Calculated properties

CaLa2Cd3 (P4/mmm, No. 123), with the lattice vectors of CaLa2Zn3; HSE06 (remark: without LO-TO splitting); highest zone-center phonon 186 cm⁻¹
Ta2TiNi (P4mm, No. 99); MACE-MPA-0 (machine-learned potential) (remark: without LO-TO splitting); highest zone-center phonon 219 cm⁻¹
HgBeZn2S4 (R3m, No. 160); PET-OMat-S (machine-learned potential) (remark: without LO-TO splitting); highest zone-center phonon 583 cm⁻¹
Ir2Cu2Rh (C2/m, No. 12); HSE06 (remark: without LO-TO splitting); highest zone-center phonon 256 cm⁻¹
ordered Cd0.75Zn0.25Te (Amm2, No. 38), under uniaxial strain of +3% in the [100] direction; PBEsol (remark: without LO-TO splitting); highest zone-center phonon 166 cm⁻¹
CuSc2O (R3m), +3% biaxial strain in the (0001) plane, other dimensions held; SevenNet-0 (machine-learned potential) (remark: without LO-TO splitting); highest zone-center phonon 318 cm⁻¹
La2NiP2 (I4/mmm, No. 139), ε_biax = +3% in the (100) plane; LDA (remark: without LO-TO splitting); highest zone-center phonon 413 cm⁻¹
Ti2Rh (I4/mmm, No. 139), +1% biaxial strain in (100), no Poisson relaxation; HSE06 (remark: without LO-TO splitting); highest zone-center phonon 360 cm⁻¹
YInSSe (R3m); r2SCAN (remark: without LO-TO splitting); highest zone-center phonon 245 cm⁻¹
LaIBr2 (Cmc2_1, No. 36), under uniaxial strain of -1% in the [100] direction; rVV10 (remark: without LO-TO splitting); highest zone-center phonon 161 cm⁻¹
dialuminum triselenide (Imm2, No. 44); r2SCAN (remark: without LO-TO splitting); highest zone-center phonon 420 cm⁻¹
Ta2ZrC2Si (I4mm, No. 107); PBEsol (remark: without LO-TO splitting); highest zone-center phonon 643 cm⁻¹
L12 TiCo3, ε_biax = -2.4% in the (111) plane; MACE-MPA-0 (machine-learned potential) (remark: without LO-TO splitting); highest zone-center phonon 304 cm⁻¹
Ge5S2Se2Te (R3m, No. 160); PBEsol (remark: doubtful: it relaxed to a cell whose proportions differ from the given one's by over 8%; without LO-TO splitting); highest zone-center phonon 248 cm⁻¹
CsRbLi4BiSb (Pmm2, No. 25), under an applied pressure of 8 GPa; HSE06 (remark: without LO-TO splitting); highest zone-center phonon 474 cm⁻¹
ScZrBi (I4/mmm); PBEsol (remark: without LO-TO splitting); highest zone-center phonon 218 cm⁻¹
3R-indium(II) selenide, under an applied pressure of 1.5 GPa; PET-OMat-S+D3(BJ) (machine-learned potential) (remark: without LO-TO splitting); highest zone-center phonon 228 cm⁻¹; vs observed: InSe (gamma (layered), R3m) at ambient pressure: highest zone-centre phonon = 227 cm⁻¹ (Raman)
Mn4Pd3Ni (P4/mmm); PBEsol (remark: without LO-TO splitting); highest zone-center phonon 251 cm⁻¹
lanthanum copper oxytelluride (P4/nmm, No. 129), with the lattice vectors of AcCuOTe; PBEsol (remark: without LO-TO splitting); highest zone-center phonon 379 cm⁻¹
cadmium(II) selenide (R3m, No. 160); PBEsol (remark: without LO-TO splitting); highest zone-center phonon 190 cm⁻¹
HfSiO4 (I41/amd), +1.5% uniaxial strain along [001]; PBEsol (remark: without LO-TO splitting); highest zone-center phonon 1003 cm⁻¹; vs observed: unstrained HfSiO4 (I41/amd): highest zone-centre phonon = 1022 cm⁻¹ (powder, Raman spectroscopy)
gadolinium(III) arsenate (I4_1/amd, No. 141), +2.25% shear deformation between [110] and [001]; PBEsol (remark: without LO-TO splitting); highest zone-center phonon 848 cm⁻¹; vs observed: unstrained GdAsO4 (I41/amd): highest zone-centre phonon = 887 cm⁻¹ (polarised Raman)
InNiVBr6 (P312, No. 149); PBEsol (remark: not the ground state; without LO-TO splitting); highest zone-center phonon 242 cm⁻¹
Rb2TlI3 (Immm); HISS+SOC (remark: without LO-TO splitting); highest zone-center phonon 85 cm⁻¹
MgRhPdZn (F-43m, No. 216); r2SCAN (remark: without LO-TO splitting); highest zone-center phonon 303 cm⁻¹
MgSiS3 (R-3, No. 148); rVV10 (remark: without LO-TO splitting); highest zone-center phonon 433 cm⁻¹
HgCd4STe4 (R3m, No. 160), +1.6% biaxial strain in (0001), no Poisson relaxation; PBEsol (remark: without LO-TO splitting); highest zone-center phonon 256 cm⁻¹
chalcopyrite magnesium germanium diphosphide, +1.5% shear deformation between [100] and [001]; HSE06 (remark: without LO-TO splitting); highest zone-center phonon 393 cm⁻¹
ordered Sr0.75Ca0.25Br2 (I4/mmm, No. 139); r2SCAN (remark: without LO-TO splitting); highest zone-center phonon 153 cm⁻¹
chalcopyrite lithium indium ditelluride (I-42d, No. 122), +2.4% biaxial strain in (110), no Poisson relaxation; r2SCAN+D3(BJ) (remark: without LO-TO splitting); highest zone-center phonon 304 cm⁻¹
TiClI3 (P63mc), at 3 GPa; MACE-MPA-0+D3(BJ) (machine-learned potential) (remark: without LO-TO splitting); highest zone-center phonon 452 cm⁻¹
ordered Ca0.25Sr0.75S (Cmmm, No. 65); PET-OMat-S+D3(BJ) (machine-learned potential) (remark: without LO-TO splitting); highest zone-center phonon 262 cm⁻¹